Computed values

* TaAsSe (space group P4/nmm, no. 129): r²SCAN electronic DOS in a window of about ±0.2 eV centered on the Fermi energy 0.666 states/eV per atom
* W₂Fe₃P (space group P6₃/mmc, no. 194): PET-OMat-S (machine-learned potential) E_f -0.23 eV/atom
* NaCrSe₂ (space group P3̄m1, no. 164): MACE-MPA-0 (machine-learned potential) V/N 21.3 Å³ per atom [expt.: NaCrSe2 (R-3m): volume = 20.34 Å³/atom (4 K, diffraction)]
* LiBa₂CuO₄ (space group P4/mmm, no. 123): N12 (remark: doubtful: the gap is so narrow that the bands may be inverted) directionally averaged hole effective mass (harmonic mean) 1.207 m0
* Tl₄SnSe₈ (space group R3m, no. 160): r2SCAN-L (remark: doubtful: it includes the strain energy of another functional's geometry) E_f -0.19 eV/atom
* TaCu₂ (space group Immm, no. 71), on the lattice of VCu2: PBEsol electronic DOS in a window of about ±0.2 eV centered on the Fermi energy 0.352 states/eV per atom, mean Fermi velocity ⟨v_F⟩ 5.389 10⁵ m/s
* TaSn₂Pt₂Se₁₀ (space group P3̄m1, no. 164): HSE06+D3(BJ) calculated band-gap energy 0.00 eV
* Co₂Rh₄Ni₅ (space group P1̄, no. 2): rVV10 net magnetization 0.66 μB/atom
* Cu₂CdSiS₂Se₂ (space group C2, no. 5), +2.25% shear strain between [100] and [010]: PBEsol+D3(BJ) directionally averaged hole effective mass (harmonic mean) 0.334 m0
* Ba2SH2 (space group I4/mmm): PBEsol calculated band-gap energy 2.27 eV
* Ca₃Ni₈In (space group R3m, no. 160), at 5 GPa: r²SCAN (V − V_0)/V_0 -3.934 %
* PtCo₄Ni₃ (space group P3m1, no. 156): r²SCAN K_0 216 GPa
* CrB₂ (space group Cmmm, no. 65), spins parallel: MGGAC net magnetization 0.67 μB/atom
* ordered Al₀.₅Ga₀.₅ (space group Cmcm, no. 63), on the lattice of AlSb: PBEsol mean nearest-neighbour distance 2.809 Å, mean distance between the gallium site and the 5 closest atoms 2.904 Å
* hexagonal WC (space group P-6m2), -2.4% uniaxial strain along [1-100]: r²SCAN strain averaged over the two transverse directions 0.532 %
* 1T-VSe₂: PBEsol calculated band-gap energy 0.00 eV
* InSe, 2D sheet, +0.8% uniaxial strain along a shortest lattice vector: PBEsol+D3(BJ) VBM depth below vacuum 6.05 eV
* V₂Co (space group I4/mcm, no. 140): PBEsol electronic DOS in a window of about ±0.2 eV centered on the Fermi energy 1.108 states/eV per atom, polycrystalline shear modulus in the Voigt-Reuss-Hill approximation 71.32 GPa, E_Hill 193.5 GPa, elastic stiffness constant C11 325.3 GPa, elastic stiffness constant C12 191.6 GPa, elastic stiffness constant C13 147.6 GPa
* CTe₂ (space group Pa3̄, no. 205): LDA (remark: doubtful: it includes the strain energy of another functional's geometry) relative energy vs. the Ibam polymorph 196.6 meV/atom
* HfTa₃Nb₄ (space group I4₁/amd, no. 141): PET-OMat-S (machine-learned potential) polycrystalline shear modulus in the Voigt-Reuss-Hill approximation 19.56 GPa, E_Hill 56.34 GPa, maximum phonon frequency at Γ (simulation cell) 179.0 cm^-1, total energy with respect to the P4/mmm-ordered phase -1.898 meV/atom, VRH Poisson's ratio 0.440, polycrystalline P-wave velocity 3.884 km/s
* Ba₂VO₃H (space group Immm, no. 71): r²SCAN conduction-band effective mass 2.77 m0
* cubic double perovskite Ba₂UZnO₆, +3% biaxial strain in the (001) plane: PBEsol low-frequency dielectric constant 38.0
* FeCo2Sn (space group P4/mmm), -0.8% biaxial strain in the (001) plane: PBEsol V/N 12.8 Å³ per atom
* Cd₃BeS₂Te₂ (space group Pm, no. 6), -0.75% biaxial strain in the (001) plane: PET-OMat-S (machine-learned potential) E_strained − E_unstrained 0.813 meV/atom, average in-plane stress (tensile positive) -0.638 GPa